Calculated properties

crystal	space group	case	theory	remark	result	experiment
Nb2TaN3	Cm, no. 8	-	DFT (r2SCAN)	-	shortest distance from Nb to its first shell of neighbours 2.227 Å; longest distance from Nb to its first shell of neighbours 2.244 Å	-
AsAlN2	P3m1, no. 156	-	GW (G0W0@PBE)	-	calculated band gap 0.3 eV	-
MgCdZnTe3	P3m1	-	DFT (PBEsol)	doubtful	mean electronic relative permittivity 7.878; long-wavelength refractive index (mean over directions) 2.807	-
Fe2P-type barium dichloride	-	-1.5% strain applied along the [11-20] axis	DFT (PBEsol)	-	hole mass (harmonic mean over directions) 1.085 m_e; energy relative to the unstrained cell 0.805 meV/atom; uniaxial stress, positive in tension -0.616 GPa	-
PbSnS2	P4/mmm, no. 123	-	DFT (PBEsol)	-	volume 25 Å³ per atom	-
Hg2Nb2O7	Fd-3m	+1% biaxial strain in the (001) plane	MACE-MPA-0 (machine-learned potential)	-	lowest optical phonon at the zone centre (negative if imaginary) -150.8 cm⁻¹	-
PtNiGe2	Pmn21	+1.8% shear strain between [010] and [001]	PET-OMat-S (machine-learned potential)	-	energy relative to the unstrained cell 1.219 meV/atom; shear stress 1.415 GPa	-
In3AuNi2	Cmmm, no. 65	+2% strain applied along the [010] axis	PET-OMat-S (machine-learned potential)	-	volume 19 Å³ per atom	-
Fe2PBi	P-6m2, no. 187	under an applied pressure of 7.5 GPa	DFT (PBE)	doubtful	magnetic moment 0.5 μB per atom	-
CuCdO2	P3m1, no. 156	+2.4% strain applied along the [0001] axis	DFT (PBEsol)	-	lattice constant a 3.306 Å; lattice constant c 11.45 Å; density 6.373 g/cm³; mean distance to the nearest neighbour 2.024 Å; shortest distance from O to its first shell of neighbours 1.911 Å; longest distance from O to its first shell of neighbours 2.208 Å	-
ThSi	Pm-3m	-	DFT (PBEsol)	-	volume 23 Å³ per atom	ThSi (Pnma): volume = 24.08 Å³/atom (diffraction)
Hf2TiN2O	I4/mmm	at 12 GPa	DFT (PBEsol)	-	change in volume -3.907 %	-